Ba5AgBi3 [P63/mcm]; r²SCAN+rVV10; bulk modulus B 28 GPa
GaZnNOF6 [Pnma, no. 62]; r²SCAN+rVV10; bulk modulus B 29 GPa
Sc4As3Te [Cmmm, no. 65]; DFT-r2SCAN; bulk modulus B 86 GPa
ScMgNiGa2Al10 [P4mm]; DFT-r2SCAN; bulk modulus B 89 GPa
pyrochlore Ti2Y2O7; DFT-r2SCAN; bulk modulus B 204 GPa; vs measured: bulk modulus 170.7 GPa (single crystal, resonant ultrasound spectroscopy)
TiPoTe [P3m1]; r²SCAN+rVV10; bulk modulus B 31 GPa
InTlS2-III; DFT-r2SCAN; bulk modulus B 53 GPa
Al3Ga6Cu4Ni2 [P4/mmm, no. 123]; DFT-r2SCAN; bulk modulus B 113 GPa
Ni5LaGe2 [Immm, no. 71]; DFT-r2SCAN; bulk modulus B 143 GPa
Sc2Se [P-3m1]; DFT-r2SCAN; bulk modulus B 70 GPa
AlW [P4/nmm, no. 129]; DFT-r2SCAN; bulk modulus B 200 GPa
Ga4CdAs2Se4 [C222, no. 21]; r²SCAN+rVV10; bulk modulus B 49 GPa
Hf3MgN4 [Pm-3m, no. 221]; DFT-r2SCAN; bulk modulus B 259 GPa
CdBi3 [Pm-3m]; r²SCAN+rVV10; bulk modulus B 56 GPa
BaZr2CoNiBiSb2 [P3m1]; DFT-r2SCAN; bulk modulus B 80 GPa
WHfLi2N4 [Pmn2_1, no. 31]; DFT-r2SCAN; bulk modulus B 107 GPa
CdRhBa2 [P2_1/m, no. 11]; DFT-r2SCAN; bulk modulus B 17 GPa
Cs3KRe2N6 [C2/m]; DFT-r2SCAN; bulk modulus B 27 GPa
CaKHS [R3m, no. 160]; DFT-PBEsol; bulk modulus B 25 GPa
inverse spinel Al2MgO4 [P4_122, no. 91]; DFT-r2SCAN; bulk modulus B 213 GPa; vs measured: Al2MgO4 (cubic spinel, Fd-3m): bulk modulus 194 GPa (single crystal, high-pressure single-crystal XRD)
SnCdCu4 [P6_3mc, no. 186]; DFT-r2SCAN; bulk modulus B 115 GPa
Ni17O4(AsO6)2(AsO4)4 [P2/m]; r²SCAN+U; bulk modulus B 159 GPa
Mg7Si2B10 [P-6m2]; DFT-r2SCAN; bulk modulus B 125 GPa
Ru4AgLaO12 [C2/m, no. 12]; DFT-r2SCAN; bulk modulus B 110 GPa
Ni3Zn2O8 [P4_332, no. 212]; r²SCAN+U; bulk modulus B 169 GPa
ZnHf2Si2As2 [P-4m2, no. 115]; DFT-PBEsol; bulk modulus B 116 GPa
D03 Fe3Co [Fm-3m]; DFT-r2SCAN; bulk modulus B 203 GPa
GeSe [R3m, no. 160]; DFT-r2SCAN; bulk modulus B 31 GPa; vs measured: GeSe (Pnma): bulk modulus 37.9 GPa
α-VO5S; r²SCAN+U; bulk modulus B 51 GPa
InGaS2 [Pnma]; r²SCAN+rVV10; bulk modulus B 34 GPa
Ru2B3 [P6_3/mmc, no. 194]; DFT-r2SCAN; bulk modulus B 316 GPa
NiPd4In5 [P4/mmm]; DFT-r2SCAN; bulk modulus B 135 GPa